DFT results

Compound & Space group & Case & Functional & Remark & Result & experiment \\
\hline
tetragonal Zr2InMg & P4/mmm & - & WC & - & computed electronic band gap 0.00 eV & - \\
tetragonal Al5As4Sb & I-4m2 & - & PBEsol+D3(BJ) & doubtful & electron band mass 0.34 m₀ & - \\
trigonal HgAlSI & P3m1 & - & SOGGA & doubtful: differences from other cells or methods may come from unequal k-meshes, smearings or other settings & average ε∞ 6.477 & - \\
cubic Sr2RuBO6 & Fm-3m & - & BLYP+SOC & not the ground state & computed electronic band gap 0.00 eV & - \\
Ta2AsP & Imm2 & - & BLYP & - & computed electronic band gap 0.00 eV & - \\
InGaB2N4 & I-42m & - & PET-OMAD-S (machine-learned potential) & - & formation energy from the elements -0.35 eV atom⁻¹ & - \\
CuAlF5 & Immm & - & HSE06 & - & lowest ω_opt(Γ) (< 0 if imaginary) 21.34 cm⁻¹ & - \\
cubic Cu3AuIn8 & Pm-3m & - & LDA & - & N(E) within ~0.4 eV of EF 0.329 states/eV per atom & - \\
trigonal K3Lu3SeS5 & P31m & - & HSE06 & - & formation energy from the elements -1.99 eV atom⁻¹ & - \\
D022 MoNi3 & I4/mmm & - & r2SCAN & - & V/N 11.6 Å³/atom & MoNi3 (Pmmn): volume = 11.90 Å³/atom (diffraction) \\
CaZrSn2O7 & C2 & - & HSE06 & - & electron band mass 0.48 m₀ & - \\
clinosafflorite (cobalt diarsenide) & - & uniaxial [010] strain of -1% & PBEsol & without LO-TO splitting & highest phonon wavenumber at q = 0 (without LO–TO splitting) 336 cm⁻¹ & - \\
orthorhombic Nb2PtAu & Cmmm & - & OFR2 & - & N(E) within ~0.2 eV of EF 0.625 states/eV per atom; Fermi-surface average of vF 5.125 10⁵ m/s & - \\
monoclinic strontium metavanadate & C2/m & - & PBEsol & doubtful & electron band mass 1.83 m₀ & - \\
rhombohedral lead sesquioxide & R-3 & - & SevenNet-0 (machine-learned potential) & - & V/N 17.3 Å³/atom & Pb2O3 (P21/c): volume = 15.28 Å³/atom (diffraction) \\
Cs2SnCl2I2 & I4/mmm & - & HISS+SOC & - & elastic Debye temperature θD 121.4 K & - \\